r2SCAN+D4 run on RbKAuSb [P2₁/m], neutral antisite Au on the K sublattice, 32-atom cell, from the pure elements finished: energy of formation = 1.01 eV
rev-vdW-DF2 run on Sc₄Zn (101) surface [I4/mmm], 12.7 Å film finished: vacuum work function = 3.21 eV
WC run on Pb₂Sn₂SeTe₃ [R3̄m], neutral missing Se atom, 32-atom cell finished: calculated electronic gap between occupied and empty levels = 0.000 eV
r2SCAN run on chalcopyrite ZnSnP₂, Br incorporated on the P sublattice, 1 in 16 finished: substitutional energy = 1.31 eV
B3PW91 run on Pb₃O₄ [Pbam], Pt incorporated on the Pb sublattice (site 2 of 2), 1 in 12 finished: calculated maximum bandgap in the neighbourhood of the Fermi energy = 1.983 eV, calculated electronic gap between occupied and empty levels = 1.983 eV [measured: undoped Pb3O4 (P42/mbc): band gap = 2.1 eV (powder, optical)]
HSE06 run on Sn5Ge11 [Cm], P substituting for Sn (site 1 of 5), 1 in 15 finished: N(E) within ~0.4 eV of EF = 0.101 states/eV per atom
HSE06 run on Y₇Ga₃N₂ [P2/m], Si incorporated on the Ga sublattice (12-fold site), 1 in 6 finished: substitutional energy = 0.28 eV
HISS+SOC run on Ag₂SnS₂Se (100) surface [Cmc2₁], 12.2 Å film finished: EA = 4.03 eV
HSE06 run on Sr₂NiPoO₆ [C2/m], S incorporated on the O sublattice (5-fold site), 1 in 18 finished: calculated maximum bandgap in the neighbourhood of the Fermi energy = 0.802 eV, calculated electronic gap between occupied and empty levels = 0.802 eV
HSE06 run on SrPbHf₂O₆ [Imm2], neutral missing O atom (site 2 of 3), 30-atom cell finished: mean outward displacement of first-shell atoms from the defect site = 0.049 Å, largest host-atom relaxation distance = 0.668 Å
r2SCAN-L run on chalcopyrite ZnGeAs₂ [I4̄2d], Pb incorporated on the Ge sublattice, 1 in 10 finished: calculated maximum bandgap in the neighbourhood of the Fermi energy = 0.259 eV, calculated electronic gap between occupied and empty levels = 0.259 eV [measured: undoped ZnGeAs2 (chalcopyrite, I-42d): band gap = 1.15 eV (at Γ)]
optB88-vdW run on Mg₂Pd₃Zn₄ (010) surface [C2/m], 5.9 Å film (remark: doubtful: it includes the strain energy of another functional's geometry) finished: E_surf = 1.44 J/m^2
rev-vdW-DF2 run on Pt₂S₃Se [P2₁/m], two-dimensional structure, 2 layers finished: energy of cleavage = 0.37 J/m^2
MS2 run on ScInSe₂ (112̄0) surface [R3̄m], 9.6 Å film finished: calculated lowest direct bandgap = 0.818 eV
r2SCAN run on SrAu₃In₃ [Pmmn], neutral missing Au atom (7-fold site), 28-atom cell (remark: doubtful) finished: N(E) within ~0.4 eV of EF = 0.388 states/eV per atom
r2SCAN run on CePd₂In [P6₃/mmc], Ag incorporated on the In sublattice, 1 in 8 finished: N(E) within ~0.4 eV of EF = 0.859 states/eV per atom, DOS spin polarization near EF = 41.15 %, total spin magnetic moment of the cell = 7.787 μ_B, largest local magnetic moment (spin contribution) = 0.870 μ_B
r2SCAN run on 2H-SnS₂ [P3̄m1], As incorporated on the Sn sublattice, 1 in 9 (remark: doubtful: it includes the strain energy of another functional's geometry) finished: substitutional energy = 2.00 eV
EAM (force field) run on Fe₂Ni₇ (0001) surface [P3̄1m], 18.1 Å film finished: E_surf = 1.68 J/m^2
r2SCAN run on Au5Sn [R32] finished: calculated E_gap = 0.00 eV [measured: band gap = 0 eV (a metal, no gap)]
MS-B86bl run on orthorhombic perovskite ZnGeO₃ (100) surface, 7.6 Å film finished: EA = 4.67 eV
r2SCAN+SOC run on LaScNi2Sn2 [P-3m1], (10-10) surface, 11.5 Å film (remark: doubtful: it includes the strain energy of another functional's geometry) finished: E_surf = 1.65 J/m^2
HSE06+D3 run on MgGa₂Te₄ [R3̄m], two-dimensional structure, 1 layer finished: calculated E_gap = 0.90 eV
HSEsol run on CdSnAsSb (010) surface [Cc], 4.5 Å film (remark: doubtful: it includes the strain energy of another functional's geometry) finished: E_surf = 0.46 J/m^2
MS2 run on Sc₂InN₃ [I4/mmm] finished: me* = 0.33 mₑ